| compound | space group | lab value | theory | theoretical minimum direct energy gap [eV] |
|---|---|---|---|---|
| NaAgO | Cmme | - | HSE | 2.30 |
| BiNbO4 | P2/c | BiNbO4 (P-1): band gap = 3.36 eV (powder, diffuse reflectance) | HSE | 3.32 |
| KTaN2 | R-3m | KTaN2 (Pbca): band gap = 2.5 eV (powder, diffuse reflectance) | HSE | 2.91 |
| MgZnPI | Pna21 | - | r²SCAN | 3.39 |